GGA-PBEsol predicts that a neutral H vacancy in HNiOF (space group R3m) (28-atom cell) has a calculated widest gap near the Fermi level of 0.618 eV and a calculated gap between filled and empty levels of 0.000 eV.
mTASK gives B₅SbAs₄ (space group R3m) a calculated widest gap near the Fermi level of 1.028 eV and a calculated gap between filled and empty levels of 1.028 eV.
r2SCAN+D3(BJ)-ATM predicts that S-site Bi (Bi(S)) (site 2 of 3) in Zn₃HgS₄ (space group Pmn2₁) (1 out of 16) (remark: doubtful) has a calculated widest gap near the Fermi level of 0.551 eV.
HISS gives Rb3Li2I5 (space group Immm) a calculated widest gap near the Fermi level of 4.896 eV and a calculated gap between filled and empty levels of 4.896 eV.
HSE predicts that neutral O at an interstitial site (Oᵢ) in Cr₂MnSe₄ (space group Fd3̄m) (simulation box of 28 atoms) has a calculated widest gap near the Fermi level of 1.085 eV, a calculated gap between filled and empty levels of 1.085 eV, a net spin moment of the cell of 44 μB and a largest spin moment on one atom of 4.449 μB.
HSEsol predicts that Te-site S (S(Te)) (site 2 of 3) in Mo₄Se₅Te₃ (space group Pm) (1 out of 6) has a calculated widest gap near the Fermi level of 1.192 eV and a calculated gap between filled and empty levels of 1.192 eV.
HSE predicts that S-site Sb (Sb(S)) (site 4 of 5) in Zn₅Cd₂S₅Se₂ (space group R3m) (1 out of 15) (remark: doubtful: a hybrid seldom loses a moment, so this one has probably kept a false state from its start) has a calculated widest gap near the Fermi level of 1.205 eV, a calculated gap between filled and empty levels of 0.000 eV, a net spin moment of the cell of 0.000 μB and a largest spin moment on one atom of 0.000 μB.
HSE predicts that a neutral missing Zn atom (V(Zn)) (site 2 of 3) in 6H-zinc sulfide (space group P6₃mc) (simulation box of 36 atoms) (remark: doubtful: the moment doesn't fit the electron count, so bands are partly filled on this k-mesh) has a calculated widest gap near the Fermi level of 2.843 eV, a calculated gap between filled and empty levels of 0.000 eV, a net spin moment of the cell of 0.998 μB and a largest spin moment on one atom of 0.317 μB. When undoped ZnS (6H, P63mc) is measured, the band gap is 3.84 eV.
HSE predicts that AgRbC₂ (space group P4/mmm) has a calculated widest gap near the Fermi level of 3.640 eV and a calculated gap between filled and empty levels of 3.640 eV.
GGA-PBEsol gives Si substituting for As (site 2 of 2) in InGa2P2As (space group P3m1) (1 in 6) a calculated widest gap near the Fermi level of 0.470 eV and a calculated gap between filled and empty levels of 0.000 eV.
SOGGA predicts that As-site Ge (Ge(As)) (next to 2 Al and 2 Ga) in AlGa₃As₄ (space group P4̄m2) (1 out of 16) has a calculated widest gap near the Fermi level of 0.670 eV and a calculated gap between filled and empty levels of 0.000 eV. As measured, Ga0.75Al0.25As (alloy, F-43m) has a band gap of 1.81 eV (film, 300 K, direct, reflectivity).
HSE predicts that CuNaRbAs (space group P2₁/m) has a calculated widest gap near the Fermi level of 1.468 eV and a calculated gap between filled and empty levels of 1.468 eV.
DD-r2SCANH gives N-site O (O(N)) (site 1 of 2) in Al₄N₃P (space group Cmc2₁) (1 out of 18) a calculated widest gap near the Fermi level of 1.905 eV, a calculated gap between filled and empty levels of 1.905 eV, a net spin moment of the cell of 1 μB and a largest spin moment on one atom of 0.092 μB.
r²SCAN gives Ge-site vanadium in orthorhombic zinc germanium nitride (1 out of 8) a calculated widest gap near the Fermi level of 1.704 eV and a calculated gap between filled and empty levels of 0.743 eV. As measured, undoped ZnGeN2 (Pna21) has a band gap of 3.3 eV (approximate value).
HSE predicts that an atomically thin sheet of MgSb₂F₈ has a calculated widest gap near the Fermi level of 6.646 eV and a calculated gap between filled and empty levels of 6.646 eV.
HSE predicts that In-site Sn (Sn(In)) in AlGa₂InAs₄ (space group Pmm2) (1 out of 4) has a calculated widest gap near the Fermi level of 0.944 eV and a calculated gap between filled and empty levels of 0.000 eV.
MN15 predicts that Sb-site Ta (Ta(Sb)) (site 1 of 3) in SbTe (space group P3̄m1) (1 out of 18) has a calculated widest gap near the Fermi level of 1.139 eV, a calculated gap between filled and empty levels of 1.139 eV, a net spin moment of the cell of 2 μB and a largest spin moment on one atom of 1.345 μB.
LDA gives BiCdS₂Cl (space group C2/m) a calculated widest gap near the Fermi level of 1.512 eV and a calculated gap between filled and empty levels of 1.512 eV.
HISS gives O-site Se (Se(O)) (site 4 of 4) in FeNaSO₄F (space group P1̄) (1 out of 16) a calculated widest gap near the Fermi level of 5.131 eV, a calculated gap between filled and empty levels of 5.131 eV, a net spin moment of the cell of 0.000 μB and a largest spin moment on one atom of 3.572 μB.
MGGAC gives P-site Sb (Sb(P)) (site 3 of 4) in Al₃In₄P₄As₃ (space group Cm) (1 out of 12) a calculated widest gap near the Fermi level of 1.860 eV and a calculated gap between filled and empty levels of 1.860 eV.
LDA predicts that a neutral missing Cd atom (V(Cd)) in Zn₂CdMgTe₄ (space group I4̄) (simulation box of 40 atoms) has a calculated widest gap near the Fermi level of 1.212 eV and a calculated gap between filled and empty levels of 0.000 eV.
HSE gives Lu substituting for Sr (10-fold site) in Sr3V2O8 (space group R-3m) (1 in 6) a calculated widest gap near the Fermi level of 3.703 eV, a calculated gap between filled and empty levels of 0.000 eV, a net spin moment of the cell of 1 μB and a largest spin moment on one atom of 0.961 μB. When undoped Sr3V2O8 (R-3m) is measured, the optical gap is 3.75 eV (powder, diffuse reflectance edge).
DD-r2SCANH gives a neutral As self-interstitial (Asᵢ) in VBaAsO₆ (space group P312) (simulation box of 27 atoms) a calculated widest gap near the Fermi level of 3.461 eV, a calculated gap between filled and empty levels of 3.461 eV, a net spin moment of the cell of 3 μB and a largest spin moment on one atom of 0.843 μB.
HSE gives a neutral As-on-Sb antisite in Zr3Ni4Sb2As2 (space group Fmm2) (33-atom cell) a calculated widest gap near the Fermi level of 0.776 eV and a calculated gap between filled and empty levels of 0.776 eV.
HSE predicts that Li-site Zn (Zn(Li)) (site 2 of 3) in TaLi₇O₆ (space group R3) (1 out of 14) has a calculated widest gap near the Fermi level of 3.578 eV, a calculated gap between filled and empty levels of 1.384 eV, a net spin moment of the cell of 1 μB and a largest spin moment on one atom of 0.111 μB.
optPBE-vdW predicts that Te-site Se (Se(Te)) in SiTeI (space group C2/m) (x_Se = 16.7%) has a calculated widest gap near the Fermi level of 0.912 eV and a calculated gap between filled and empty levels of 0.912 eV.
M06-HF predicts that HgCd₇S₂Se₆ (space group P3m1) has a calculated widest gap near the Fermi level of 6.355 eV and a calculated gap between filled and empty levels of 6.355 eV.
HSE06+D3(BJ) gives Ga₄TeSe₃ (space group P6₃mc) a calculated widest gap near the Fermi level of 1.440 eV and a calculated gap between filled and empty levels of 1.440 eV.
DD-PBE0 predicts that Ag-site As (As(Ag)) in AgNCO (space group P2₁/m) (1 out of 8) (remark: doubtful) has a calculated widest gap near the Fermi level of 2.544 eV.
mTASK gives Sn-site Ga (Ga(Sn)) in SiSn (space group F4̄3m) (1 out of 16) a calculated widest gap near the Fermi level of 1.314 eV and a calculated gap between filled and empty levels of 0.000 eV.
HSE gives BiSc₂NaO₆ (space group R3) (remark: doubtful) a calculated widest gap near the Fermi level of 3.286 eV.
HSE predicts that a neutral missing Sr atom (V(Sr)) in CrCuSrS₃ (space group P2₁/m) (simulation box of 24 atoms) (remark: doubtful: the moment doesn't fit the electron count, so bands are partly filled on this k-mesh) has a calculated widest gap near the Fermi level of 1.305 eV, a calculated gap between filled and empty levels of 0.000 eV, a net spin moment of the cell of 11 μB and a largest spin moment on one atom of 3.111 μB.